First-principles data

With DFT (PBEsol), we obtain for MnFePdNi5 intermetallic (P4/mmm) (-0.8% biaxial strain parallel to (100)) a magnetic moment of 1.22 μB/atom. Calculations on nisbite (NiSb2) (-0.5% biaxial strain parallel to (010)) with DFT (PBE) yield a volume of 21.4 Å³/atom. In the lab, unstrained NiSb2 (Pnnm) shows a volume of 20.95 Å³/atom (diffraction). With CHGNet 0.3.0 (machine-learned potential), we obtain for fcc Ni a volume of 10.8 Å³/atom. Measurements on Ni (Fm-3m) find a volume of 10.94 Å³/atom (293 K, diffraction). Calculations on ordered Sn0.375Si0.125Ge0.5 (P3m1) with GFN1-xTB (tight binding) (remark: without LO-TO splitting) yield a highest zone-center phonon of 286 cm-1. With DFT (PBE), we obtain for Ta3GeO8 (I-42m) (in the unit cell of Zr3GeO8) (remark: doubtful) a density of states within about 0.4 eV of the Fermi level of 0.336 states/eV per atom. With DFT (PBE), we obtain for the indium aluminum oxide InAlO3 (R32) (ordered R32 structure with 88% unlike-atom pairs) a formation energy of -2.14 eV/atom. Calculations on beta-Si3N4 (+0.5% uniaxial deformation along [0001]) with PBE0@PBE yield a theoretical smallest direct gap of 6.604 eV. In the lab, unstrained Si3N4 (Fd-3m) shows a band gap of 4.85 eV (powder, soft X-ray emission and absorption). With MACE-MPA-0 (machine-learned potential), we obtain for PbB2SnO6 (R-3) a shear modulus (Hill average) of 46.43 GPa, a Young's modulus (Hill average) of 122.0 GPa, an elastic constant C11 of 222.0 GPa, an elastic constant C12 of 79.25 GPa, an elastic constant C13 of 79.79 GPa and an elastic constant C33 of 115.6 GPa. With DFT (PBE), we obtain for Li2LaCd (Fm-3m) (on the lattice of Li2LaIn) a density of states within about 0.2 eV of the Fermi level of 1.157 states/eV per atom, a mean Fermi velocity of 2.609 10⁵ m/s, a shear modulus (Hill average) of 9.86 GPa, a Young's modulus (Hill average) of 27.13 GPa, an elastic constant C11 of 50.37 GPa and an elastic constant C12 of 29.32 GPa. Calculations on the lead tin titanium oxide Pb2SnTiO6 (P21/c) with SevenNet-0+D3(BJ) (machine-learned potential) (remark: without LO-TO splitting) yield a highest zone-center phonon of 746 cm-1. Calculations on wurtzite CdSe (P63mc) with DFT (PBE) yield a formation energy of -0.62 eV/atom. When it is measured, the formation enthalpy is -143.1 kJ/mol (α, 298 K). Calculations on VNiCu intermetallic (Imm2) (-3% uniaxial deformation along [001]) with vdW-DF-cx (remark: doubtful: it includes the strain energy of another functional's geometry) yield an energy relative to the unstrained cell of 10.50 meV/atom. With DFT-LDA, we obtain for GaB3N2As2 (P3m1) (remark: doubtful: it includes the strain energy of another functional's geometry) a formation energy of 0.36 eV/atom. With CHGNet 0.3.0 (machine-learned potential), we obtain for rock-salt ZrN (Fm-3m) a longitudinal speed of sound in a polycrystal of 6.319 km/s, a transverse speed of sound in a polycrystal of 2.598 km/s and an elastic Debye temperature of 379.4 K. When ZrN (Fm-3m) is measured, the Debye temperature is 515 K (B1, calorimetric, computed per mole of metal atoms only, low-temperature specific heat). Calculations on Ta5Mo3 (R32) with DFT (PBEsol) yield a density of states within about 0.2 eV of the Fermi level of 1.065 states/eV per atom. With MACE-MPA-0 (machine-learned potential), we obtain for CuTaS3 (Pnma) (+0.5% biaxial strain in the (001) plane) a volume of 20.8 Å³/atom. Experiment gives unstrained CuTaS3 (Pnma) a volume of 19.80 Å³/atom (diffraction). Calculations on Zr2Ti2NbN5 (Immm) with DFT (PBEsol) yield a volume of 10.6 Å³/atom. With DFT (PBE), we obtain for V6BiSb (P-6m2) (+2% biaxial strain in the (11-20) plane) a strain normal to the (11-20) plane of -1.422 %. Calculations on In2GaAlS6 (P-6m2) (at 1 GPa) with DFT (PBEsol) yield a change in volume of -1.168 %. With HSE06 hybrid DFT, we obtain for K3SbS4 (I-43m) a theoretical smallest direct gap of 3.497 eV. With PET-OMAD-S (machine-learned potential), we obtain for YAgOSe (R3m) (at 8 GPa) a volume of 16.5 Å³/atom. Calculations on the hafnium vanadium molybdenum nitride HfV2MoN4 (P2/m) (-0.8% biaxial strain parallel to (001)) with DFT (PBE) yield a volume of 9.8 Å³/atom. Calculations on delafossite ScCuO2 (R-3m) with MACE-MPA-0 (machine-learned potential) yield a volume of 13.1 Å³/atom. When it is measured, the volume is 12.75 Å³/atom (diffraction). With DFT (PBEsol), we obtain for the gallium aluminum antimonide GaAl2Sb3 (Cm) a lattice constant a of 7.532 Å, a lattice constant b of 13.05 Å, a lattice constant c of 7.533 Å, a density of 4.653 g/cm³, a mean distance to the nearest neighbour of 2.657 Å and a β of the conventional cell of 109.4 °. Calculations on h-BN (P63/mmc) (-2.25% biaxial strain parallel to (0001)) with r2SCAN meta-GGA yield an electron effective mass of 0.54 m_e. With DFT (PBEsol), we obtain for the calcium lead hafnium oxide CaPbHf2O6 (P4/mmm) (remark: without LO-TO splitting) a highest zone-center phonon of 816 cm-1. With rVV10, we obtain for WMo3Se4Te4 (Imm2) a lattice constant a of 3.474 Å, a lattice constant b of 27.67 Å, a lattice constant c of 6.000 Å, a density of 7.473 g/cm³, a mean distance to the nearest neighbour of 2.635 Å and a shortest distance from W to its first shell of neighbours of 2.586 Å. Calculations on the yttrium oxide Y2O3 (P21/m) (+0.75% biaxial strain parallel to (010)) with DFT (PBE) yield a hole mass (harmonic mean over directions) of 1.215 m_e. Calculations on the hafnium tungsten niobium nitride HfWNbN3 (Imm2) with DFT (PBE) yield a density of states within about 0.2 eV of the Fermi level of 0.390 states/eV per atom. Calculations on a two-dimensional structure of tungsten platinum selenide WPtSe4 with DFT (PBE) yield a mean distance to the nearest neighbour of 2.549 Å, a height between the outermost atoms of 2.890 Å, a lattice constant a of 3.555 Å, a lattice constant b of 6.547 Å and a mean distance from the W site to its 6 nearest neighbours of 2.557 Å. With rigid-ion Morse (force field), we obtain for the barium strontium zirconium oxide BaSrZr2O6 (I-42m) a shear modulus (Hill average) of 97.78 GPa, a Young's modulus (Hill average) of 243.2 GPa, an elastic constant C11 of 252.7 GPa, an elastic constant C12 of 99.58 GPa, an elastic constant C13 of 87.89 GPa and an elastic constant C33 of 387.4 GPa. Calculations on Cs2Zn3N2O (P6/mmm) with MACE-MPA-0 (machine-learned potential) yield an elastic constant C11 of 45.42 GPa, an elastic constant C12 of 61.93 GPa, an elastic constant C13 of 0.14 GPa, an elastic constant C33 of 42.23 GPa and an elastic constant C44 of -4.76 GPa.